At the DFT-r2SCAN level, InAl7N5AsP2 (space group Pm) shows an average volume per atom of 14.5 Å^3/atom.

According to DFT-HSE06, FeCo2Ga (space group Fm-3m, no. 225) (+1.5% uniaxial strain along [111]) has an average volume per atom of 12.4 Å^3/atom. Experimentally, unstrained FeCo2Ga (Fm-3m) has a volume of 11.80 Å³/atom (diffraction).

At the MS0 level, AlWN3 (space group P21/m, no. 11) shows an average volume per atom of 13.3 Å^3/atom.

According to r2SCAN+D3(BJ), BaSrBiTaO6 (space group Cm) (remark: doubtful: it includes the strain energy of another functional's geometry) has an excess enthalpy over a mechanical mixture of C2/m Ba2BiTaO6 and C2/m Sr2BiTaO6 of 5.855 meV atom⁻¹.

According to DFT-PBEsol, BaSiF6 (space group Fm-3m, no. 225) has a total (electronic + ionic) dielectric constant of 4.7.

At the LAK level, LaAuAl (space group Imm2, no. 44) (remark: doubtful: it includes the strain energy of another functional's geometry) shows an enthalpy of formation of -0.81 eV atom⁻¹.

At the DFT-HSE06 level, Pb4CGe3 (space group P-4m2, no. 115) (+3% biaxial strain in the (001) plane, other dimensions held) shows a calculated VBM–CBM gap of 0.00 eV.

At the DFT-PBEsol level, Pt8NiAu (space group P4/m, no. 83) shows an enthalpy of formation of 0.01 eV atom⁻¹.